Task: estimate the PET-OMAD-S (machine-learned potential) result for HfTiS2Se2 in C2/m (remark: doubtful: it includes the strain energy of another functional's geometry).
Answer: heat of formation -1.35 eV/atom

Q: What does HSE06 hybrid DFT give for AuHfN in Pmmn, #59 (remark: doubtful: it includes the strain energy of another functional's geometry)?
A: The heat of formation is -1.13 eV/atom.

Q: What does r2SCAN meta-GGA give for orthorhombic PdSi?
A: The heat of formation is -0.51 eV/atom.
In experiments on it, the formation enthalpy is -57.7 kJ/mol (298 K).

Q: What does MACE-MPA-0 (machine-learned potential) give for O9Pb3SnTiZr in Cm, #8?
A: The heat of formation is -2.20 eV/atom.

Task: estimate the HSE06 hybrid DFT result for CaMg5Se6 in P31m.
Answer: heat of formation -1.50 eV/atom

Q: What does MACE-MPA-0 (machine-learned potential) give for O8TiZr3 in Cmmm, #65?
A: The heat of formation is -3.38 eV/atom.

Task: estimate the r²SCAN+SOC result for Pt5Rh in Cmmm, #65.
Answer: heat of formation -0.01 eV/atom

Task: estimate the OFR2 result for Bi3P6Sb5Se2 in Cm, #8 (remark: doubtful: it includes the strain energy of another functional's geometry).
Answer: heat of formation 0.03 eV/atom

Q: What does DFT (PBEsol) give for AgHf2Nb in P4/mmm, #123?
A: The heat of formation is -0.03 eV/atom.

Q: What does DFT (PBEsol) give for Ge3O8V in Immm, #71?
A: The heat of formation is -1.94 eV/atom.

Q: What does SevenNet-0 (machine-learned potential) give for Al5Cu in P4/mmm, #123?
A: The heat of formation is -0.05 eV/atom.

Q: What does HSE06 hybrid DFT give for MgNbTi2 in P4/mmm, #123 (remark: doubtful: it includes the strain energy of another functional's geometry)?
A: The heat of formation is 0.12 eV/atom.

Q: What does r²SCAN+rVV10 give for Sb4Se5Te in Cm, #8 (remark: doubtful: it includes the strain energy of another functional's geometry)?
A: The heat of formation is -0.26 eV/atom.

Task: estimate the optB86b-vdW result for BeMgP4Si2 in I-4, #82 (remark: doubtful: it includes the strain energy of another functional's geometry).
Answer: heat of formation -0.38 eV/atom

Q: What does HSE06 hybrid DFT give for Cl6GeNa2Pb in R3, #146?
A: The heat of formation is -1.36 eV/atom.

Task: estimate the PBEsol+D3 result for Ag3Sb in P6_3/mmc, #194 (remark: doubtful: it includes the strain energy of another functional's geometry).
Answer: heat of formation 0.07 eV/atom
When Ag3Sb (Pmm2) is measured, the formation enthalpy is 0.841 kJ/mol (298.15 K, solid-state galvanic cell).

Task: estimate the DFT (PBEsol) result for GeNi2Zn3 in Fd-3m, #227.
Answer: heat of formation -0.25 eV/atom

Task: estimate the r2SCAN meta-GGA result for AlKSSe in C2, #5.
Answer: heat of formation -1.41 eV/atom

Q: What does HSE06 hybrid DFT give for Cu4ZnHgSn2Se4Te4 in Amm2 (remark: doubtful: it includes the strain energy of another functional's geometry)?
A: The heat of formation is -0.36 eV/atom.

Q: What does AM05 give for Na6CrFeSi2C2O14 in Pm (remark: not the ground state; doubtful: it includes the strain energy of another functional's geometry)?
A: The heat of formation is -1.92 eV/atom.

Task: estimate the PET-OMat-S (machine-learned potential) result for Pt5Zn in P4/mmm, #123.
Answer: heat of formation -0.20 eV/atom

Task: estimate the PET-OMat-S (machine-learned potential) result for Cu2SnTe3 in Imm2, #44.
Answer: heat of formation -0.15 eV/atom
Experimentally, Cu2SnTe3 (phase not stated) has a formation enthalpy of -118.7 kJ/mol, or -0.205 eV/atom (298 K, EMF).

Task: estimate the r2SCAN meta-GGA result for Pb3SSe2 in P2_1/m, #11.
Answer: heat of formation -0.68 eV/atom

Q: What does PET-OMat-S (machine-learned potential) give for TiSn2S2Te4 in C2/m (remark: doubtful: it includes the strain energy of another functional's geometry)?
A: The heat of formation is -0.35 eV/atom.